First-principles data

crystal & space group & case & theory & remark & formation energy [eV/atom] & experiment \\
\hline
LiF₅ & I4₁/amd, no. 141 & - & r2SCAN meta-GGA & - & -0.85 & - \\
In₅N₂P₃ & Imm2, no. 44 & - & r2SCAN meta-GGA & - & -0.16 & - \\
CaInBr6 & Fm-3m & - & HSE06 hybrid DFT & doubtful: it includes the strain energy of another functional's geometry & -1.07 & - \\
CsKSb₃ & Fmmm, no. 69 & - & DFT (PBEsol) & - & -0.32 & - \\
MnNi₃Co & I4mm, no. 107 & - & r2SCAN meta-GGA & - & -0.05 & - \\
RePt₃S₈ & C2/m, no. 12 & - & rVV10 & - & -0.39 & - \\
CdZn2HgS4 & I-4 & - & HSE06 hybrid DFT & - & -0.70 & - \\
Sc₂TiO₃ & P3̄m1, no. 164 & - & r2SCAN meta-GGA & - & -2.94 & - \\
InBiTa₂O₈ & I4̄, no. 82 & - & r2SCAN meta-GGA & - & -2.45 & - \\
PdAlSn & R3m, no. 160 & - & r2SCAN meta-GGA & - & -0.22 & - \\
TiCuB & Cmcm, no. 63 & - & AM05 & doubtful: it includes the strain energy of another functional's geometry & -0.65 & - \\
FeCu₂Ga & P4/mmm, no. 123 & - & r2SCAN meta-GGA & doubtful & -0.01 & - \\
Hg₃BiI₃ & Pm, no. 6 & - & r2SCAN meta-GGA & - & -0.32 & - \\
Cs₂MnBr₄ & I4/mmm, no. 139 & - & r2SCAN meta-GGA & not the ground state & -1.84 & - \\
HfAlNbN3 & P-3m1 & P-3m1 order with 33% unlike pairs & LAK & doubtful: it includes the strain energy of another functional's geometry & -1.30 & - \\
Mg5ZnSTe5 & P3m1 & - & PET-OMAD-S (machine-learned potential) & - & -0.82 & - \\
WO₃ & P6/mmm, no. 191 & - & DFT (PBEsol) & - & -1.90 & WO3 (P21/c): formation enthalpy -842.9 kJ/mol \\
Zr₂TiRh₃ & Immm, no. 71 & - & DFT (PBEsol) & - & -0.82 & - \\
V₂Fe₂PtNi₃ & I4mm, no. 107 & - & PET-OMat-S (machine-learned potential) & - & -0.19 & - \\
CsBrCl₆ & C2/m, no. 12 & - & DFT (PBEsol) & - & -0.63 & - \\
MnInAsSe & R3m, no. 160 & - & r2SCAN meta-GGA & not the ground state & -0.61 & - \\
Ti4AuAsC2 & P-6m2 & - & revTPSS & doubtful: it includes the strain energy of another functional's geometry & -0.87 & - \\
Co₂PtIr₂Al₃ & Pmm2, no. 25 & - & DFT (PBEsol) & - & -0.46 & - \\
ordered Fe₃Ga₀.₅Al₀.₅ & P4/mmm, no. 123 & - & SevenNet-0 (machine-learned potential) & - & -0.24 & - \\
Sr₂CrTaO₆ & P4/mbm, no. 127 & spins ferromagnetic & LAK & doubtful: it includes the strain energy of another functional's geometry & -3.18 & - \\
RhPtAl2 & Fm-3m & - & SCAN+rVV10 & - & -1.24 & - \\
Ru₂CoAl₃ & P4/mmm, no. 123 & - & OFR2 & doubtful: it includes the strain energy of another functional's geometry & -0.62 & - \\
CoSnBr₆ & R3̄, no. 148 & - & r2SCAN meta-GGA & - & -0.76 & - \\
Nb6AlGa & Amm2 & - & BEEF-vdW & doubtful: it includes the strain energy of another functional's geometry & -0.20 & - \\
Mn₄FePtCo₄ & P4mm, no. 99 & - & HSE06 hybrid DFT & doubtful: the cell isn't fully relaxed & -0.14 & - \\
CaZrN₂ & I4₁/amd, no. 141 & - & DFT (PBEsol) & - & -1.58 & - \\
ZrCr2AlC2 & P63/mmc & - & DFT (PBEsol) & - & -0.34 & - \\